Simulation summary

| Formula | Symmetry | Case | experiment | Theory | Remark | Electron effective mass [m_e] |
|---|---|---|---|---|---|---|
| WMoS2Se2 | Pm | -3% biaxial strain in the (001) plane | - | GFN1-xTB (tight binding) | doubtful: it relaxed to a cell whose proportions differ from the given one's by over 8% | 0.65 |
| AgCuTa₂O₆ | No. 155 | - | - | PBEsol | - | 0.61 |
| indium(II) sulfide | - | two-dimensional crystal, ε_yy = +1.6%, other strain components zero, y in-plane and ⊥ shortest lattice vector | - | PBEsol+D3(BJ) | - | 0.23 |
| LaYLu₂O₆ | No. 6 | +2% [100] uniaxial strain | - | revPBE | - | 0.61 |
| Pb₃AsPO₈ | No. 160 | - | - | rev-vdW-DF2 | - | 0.61 |
| Li₃GaO₃ | No. 155 | - | - | PBEsol | - | 0.51 |
| wurtzite CdTe | P63mc | - | CdTe (zincblende, F-43m): electron mass 0.1 m_e (300 K) | PBE | - | 0.05 |
| MoW3S8 | Imm2 | - | - | GFN1-xTB (tight binding) | - | 0.83 |
| zinc-blende ZnTe | - | +2.4% biaxial strain parallel to (001) | unstrained ZnTe (F-43m): electron mass 0.13 m_e | LDA | - | 0.08 |
| gamma-lithium tetrathiophosphate | - | - | - | PBEsol | - | 0.82 |
| Ba3SrTe4 | Pm-3m | - | - | PBEsol | - | 0.35 |
| InGa3AlN5 | Cm | +2% uniaxial strain along [100] | - | PBE | - | 0.14 |